## Mg2 Na2 P1 Sb1 in P4mm, tetragonal
evGW0@PBEsol results
theoretical VBM–CBM gap: 1.67 eV

## Hg2 Pb2 Se3 Te1 in P3m1, trigonal
r²SCAN+rVV10 results
theoretical VBM–CBM gap: 0.36 eV

## Be1 S2 Zn1 in Cm, monoclinic
GGA-PBEsol results
theoretical VBM–CBM gap: 2.90 eV

## Ca3 Fe2 O9 Pb1 in P-3m1, trigonal
HSE results
theoretical VBM–CBM gap: 0.00 eV

## Be1 Bi4 Cd1 Sn2 in I-4, tetragonal
GGA-PBEsol results
theoretical VBM–CBM gap: 0.00 eV

## YTi2Al6 in P6/mmm, on the lattice of YSc2Al6
HSE results
theoretical VBM–CBM gap: 0.00 eV

## Fe1 In1 Rh2 in P4/mmm, tetragonal
r²SCAN results
theoretical VBM–CBM gap: 0.00 eV

## Au1 Ba2 Cu1 O4 in P4/mmm, tetragonal, under biaxial strain of -2% in the (100) plane
r²SCAN results
theoretical VBM–CBM gap: 0.00 eV

## Nb1 Se4 in P4/mcc, tetragonal
HSEsol results
theoretical VBM–CBM gap: 0.00 eV

## Ag3 C6 Li1 Na2 in R32, rhombohedral, under uniaxial strain of +1.5% in the [11-20] direction
HSE results
theoretical VBM–CBM gap: 3.06 eV

## NaCl-type GaN
sX-LDA results
theoretical VBM–CBM gap: 1.62 eV
measured: GaN (wurtzite, P63mc): band gap 3.5 eV

## Hf1 S6 Ti2 in P-31m, trigonal
DD-RSH-CAM results
theoretical VBM–CBM gap: 1.08 eV